Computed values

crystal & symmetry & case & experimental value & functional & V/N [Å3/atom] \\
\hline
WTaNb2C2 & P3m1 & - & - & r2SCAN+rVV10 & 14 \\
AlScCl6 & C2 & - & - & r2SCAN+D3(BJ)-ATM+SOC & 24 \\
SrTiSi2O7 & Cmcm & - & - & DFT (r2SCAN) & 12 \\
CNRb & Pmmn & - & - & DFT (PBEsol) & 26 \\
LiScSTe & Cc & - & - & DFT (PBEsol) & 27 \\
CdHgS$_2$ & I-42d & - & - & hybrid DFT (HSE06) & 26 \\
Sc5Nb2O12 & C2/m & -1.5% biaxial strain in the (100) plane & - & hybrid DFT (HSE06) & 11 \\
Co$_9$MoV$_2$ & P-3m1 & - & - & hybrid DFT (HSE06) & 11 \\
AlPd$_3$ & Pm-3m & - & - & r2SCAN+D3(BJ) & 14 \\
LiSn$_3$Ti$_6$Zn$_2$ & C2/m & - & - & hybrid DFT (HSE06) & 17 \\
Cr$_8$Nb$_3$Ta & P-4m2 & - & - & DFT (PBEsol) & 13 \\
Mg$_2$O$_7$SrTi$_2$ & Imm2 & uniaxial strain ε = -2% along [100] & - & MACE-MPA-0 (machine-learned potential) & 12 \\
Ac$_2$Te$_6$Tl$_3$Y & C2/m & - & - & MACE-MPA-0 (machine-learned potential) & 39 \\
CaO$_4$Sr$_3$ & Pm-3m & uniaxial strain ε = -0.5% along [001] & - & PET-OMat-S (machine-learned potential) & 17 \\
InY$_2$Zn & P4/mmm & - & - & hybrid DFT (HSE06) & 25 \\
As$_3$Mg$_2$P & Cmc2$_1$ & - & - & r2SCANh & 24 \\
perovskite O$_3$ScY & - & - & - & DFT (PBEsol) & 12 \\
MgOZr$_3$ & Pm-3m & - & - & r2SCAN+rVV10 & 18 \\
Gd$_2$MnNi$_2$ & Immm & - & - & DFT (PBEsol) & 18 \\
NbSe$_4$Zr & I-4m2 & uniaxial strain ε = -0.5% along [001] & - & PET-OMAD-S (machine-learned potential) & 23 \\
PtZr & Pmma & - & PtZr (Pm-3m): volume 18.13 Å³/atom (diffraction) & HISS & 18 \\
Pb3SnS2Se2 & Cmmm & at 4 GPa & - & DFT (r2SCAN) & 26 \\
MgV3N & Pm-3m & - & - & N12 & 12 \\
Ag$_2$AuSn$_2$ & P3m1 & - & - & r2SCAN+SOC & 22 \\